1. CuSc3SiS7 (space group P63): DFT (r2SCAN) cell volume per atom 18 Å^3/atom
2. Cu2Pt2Zn (space group I4/mmm, no. 139): DFT (r2SCAN) cell volume per atom 13 Å^3/atom
3. SrCu2S2 (space group I4/mmm): DFT (r2SCAN) cell volume per atom 18 Å^3/atom
4. Au3O8Rb7W2 (space group Cm, no. 8): r2SCAN+rVV10 cell volume per atom 28 Å^3/atom
5. B2Ru3Y (space group P6/mmm, no. 191): DFT-PBEsol cell volume per atom 13 Å^3/atom; vs experiment: volume = 13.13 Å³/atom (diffraction)
6. AlF4Li (space group P2_1/c, no. 14): DFT (r2SCAN) cell volume per atom 10 Å^3/atom
7. La4Rh3 (space group I-43d, no. 220): DFT (r2SCAN) cell volume per atom 26 Å^3/atom; vs experiment: volume = 25.70 Å³/atom (diffraction)
8. SrB2C6 (space group Fmm2): DFT (r2SCAN) cell volume per atom 12 Å^3/atom
9. AsLiZr (space group Pnma, no. 62): DFT (r2SCAN) cell volume per atom 17 Å^3/atom
10. Al2AsInTe3 (space group Pmm2, no. 25): DFT-PBE cell volume per atom 32 Å^3/atom
11. NaSiBO4 (space group P63): r2SCAN+rVV10 cell volume per atom 10 Å^3/atom; vs experiment: volume = 10.25 Å³/atom (diffraction)
12. AsHO2 (space group Pc, no. 7): DFT (r2SCAN) cell volume per atom 13 Å^3/atom
13. HgNbVO6 (space group Cm): r2SCAN+D4 cell volume per atom 13 Å^3/atom
14. Mg2HgGa (space group Fm-3m): DFT-PBEsol cell volume per atom 20 Å^3/atom
15. CuLa2RbS2Te2 (space group Cmcm, no. 63): DFT (r2SCAN) cell volume per atom 31 Å^3/atom
16. H2Si4Th3 (space group P-62m, no. 189): DFT (r2SCAN) cell volume per atom 20 Å^3/atom